1. BaPtPd$_{2}$Ga$_{4}$ [#166]: HSE06 density of electronic states g(E) within roughly 0.4 eV on either side of the Fermi level 0.308 states/eV per atom
2. LaNiCu2 [R3m], neutral Cu vacancy (10-fold site), 32-atom cell: GAM density of electronic states g(E) within roughly 0.4 eV on either side of the Fermi level 0.728 states/eV per atom
3. Nb$_{5}$W [#65], neutral tungsten-on-niobium antisite defect (WNb) (next to 8 Nb), 24-atom cell, Nb-rich: HSE06 (remark: doubtful: it includes the strain energy of another functional's geometry) E$_{f}$ 0.02 eV
4. LiIrBi$_{2}$O$_{6}$ [#146], tin substitutional on bismuth (SnBi) (site 1 of 2), 1 in 8: r²SCAN a-axis lattice constant 5.553 Å, c lattice constant 14.20 Å, avg. dopant–NN distance (6 neighbors) 2.122 Å, volume change per atom 0.156 %
5. OsCl$_{4}$ [#65]: rVV10 maximum site-projected spin moment 1.135 μB
6. MgHgSe$_{2}$ [#1], gold substitutional on mercury (AuHg) (site 2 of 2), 25% Au: optB88-vdW calculated energy gap between occupied and unoccupied states 0.100 eV
7. Pd$_{15}$WAl$_{32}$ [#229]: revTPSS (remark: doubtful) density of electronic states g(E) within roughly 0.4 eV on either side of the Fermi level 0.376 states/eV per atom
8. Au$_{4}$In$_{3}$SnSb$_{4}$ [#8], neutral indium-site vacancy (VIn) (next to 4 Au, 3 Sb and 3 Sn), 36-atom cell, from the pure elements: r²SCAN E$_{f}$ 0.17 eV
9. Sn$_{2}$F$_{3}$Cl [#198], neutral native chlorine interstitial (Cl$_{i}$), 24-atom cell: HSE06 greatest distance moved by any host atom 0.582 Å
10. Ga$_{2}$AlTe$_{3}$ [#12], neutral oxygen at an interstitial site (O$_{i}$), 36-atom cell, from the pure elements: r2SCAN+D4 (remark: doubtful: it includes the strain energy of another functional's geometry) E$_{f}$ -3.61 eV
11. (101) MoCuAl$_{4}$ surface [#123], 16.9 Å film: r2SCAN+SOC surface energy σ 1.42 J/m²
12. Co$_{2}$NiAl$_{5}$ [#166], mercury substitutional on aluminum (HgAl) (site 3 of 3), 20% Hg: LDA density of electronic states g(E) within roughly 0.4 eV on either side of the Fermi level 0.880 states/eV per atom, near-E$_{F}$ spin polarization -43.53 %, net magnetic moment of the simulation cell (spin only) 2.983 μB, maximum site-projected spin moment 1.224 μB
13. Ca3Al2P4 [C2/c], Zn substituting for Al, 1 in 8: SevenNet-l3i5 (machine-learned potential) ΔE$_{sub}$ 0.66 eV
14. VHf$_{2}$TaC$_{4}$ [#166], zirconium substitutional on hafnium (Zr$_{Hf}$), 1 in 8: optB88-vdW density of electronic states g(E) within roughly 0.4 eV on either side of the Fermi level 0.339 states/eV per atom
15. CaPS$_{3}$, neutral sulfur-on-phosphorus antisite defect (SP) in a sheet, 40-atom cell, from the pure elements: HSE06 (remark: doubtful: it includes the strain energy of another functional's geometry) E$_{f}$ 3.50 eV
16. MnNiZn$_{6}$ [#123], neutral zinc-site vacancy (VZn) (site 2 of 2), 32-atom cell, from the pure elements: PBEsol E$_{f}$ 1.18 eV
17. Bi2STeI2 [Pm], sheet, 2 layers: HSE06+D3 cleavage energy 0.17 J/m²
18. (10$\bar{1}$0) Rb$_{2}$CdSnCl$_{6}$ surface [#148], 4.4 Å film: SevenNet-l3i5 (machine-learned potential) surface energy σ 0.07 J/m²
19. (001) Ti$_{2}$Ge surface [#139], 21.4 Å film: LDA density of electronic states g(E) within roughly 0.2 eV on either side of the Fermi level 1.128 states/eV per atom
20. (010) Ca$_{2}$MgWO$_{6}$ surface [#14], 8.3 Å film: HSE06 CBM depth below vacuum 2.88 eV
21. LaCo [#194], neutral lanthanum-site vacancy (VLa), 32-atom cell: PBEsol average displacement of first-nearest-neighbor atoms away from the defect site 0.086 Å, greatest distance moved by any host atom 0.316 Å
22. tetragonal InGaAl2P4 [I-42m], neutral phosphorus vacancy (V_P), 40 atoms/cell: r2SCAN+D4 calculated largest gap near E$_{F}$ 1.313 eV, calculated energy gap between occupied and unoccupied states 0.000 eV
23. double perovskite Ca$_{2}$AlNbO$_{6}$: MACE-MPA-0 (machine-learned potential) cell volume per atom 11.5 Å³ per atom
24. In$_{4}$Ga$_{4}$Se$_{7}$Te [#6], lead substitutional on indium (PbIn) (site 1 of 4), 12.5% Pb: HSE06+D3(BJ) (remark: doubtful) net magnetic moment of the simulation cell (spin only) 0.500 μB, maximum site-projected spin moment 0.086 μB
25. Ca$_{4}$Ag$_{3}$Bi [#166]: HISS density of electronic states g(E) within roughly 0.4 eV on either side of the Fermi level 0.400 states/eV per atom, G$_{VRH}$ 16.27 GPa, polycrystalline Young's modulus (Hill) 41.95 GPa, stiffness matrix element C11 62.19 GPa, stiffness matrix element C12 27.99 GPa, stiffness matrix element C13 20.85 GPa
26. Si$_{5}$GeC$_{4}$ [#44]: PET-OMat-S (machine-learned potential) longitudinal wave velocity of the polycrystalline aggregate 9.661 km/s, isotropic aggregate V$_{S}$ 5.985 km/s, Debye temperature from elastic wave velocities 856.3 K
27. Sr2V2O7 [C2/m]: r²SCAN cell volume per atom 16.4 Å³ per atom [measured: Sr2V2O7 (P41): volume = 14.50 Å³/atom (diffraction)]
28. Ta2WB6 [R-3m]: PBEsol density of electronic states g(E) within roughly 0.4 eV on either side of the Fermi level 0.360 states/eV per atom, G$_{VRH}$ 184.2 GPa, polycrystalline Young's modulus (Hill) 463.1 GPa, maximum phonon frequency at Γ (simulation cell) 849.9 1/cm, mixing energy relative to TaB$_{2}$ and WB$_{2}$ in the P6/mmm structure 2.251 meV/atom, Hill-averaged Poisson ratio 0.257
29. Mg$_{2}$TiRh$_{4}$In [#123], neutral rhodium-site vacancy (VRh), 32-atom cell, from the pure elements: r²SCAN E$_{f}$ 1.93 eV
30. Li$_{2}$Mg$_{2}$BiAs [#115]: PET-OMAD-S (machine-learned potential) K$_{0}$ 38 GPa
31. Nb$_{4}$Cr$_{4}$CN$_{3}$ [#38]: OFR2 density of electronic states g(E) within roughly 0.4 eV on either side of the Fermi level 0.410 states/eV per atom
32. BiSbV$_{2}$O$_{8}$ [#82]: TM hole conductivity effective mass (directional harmonic mean) 1.234 m0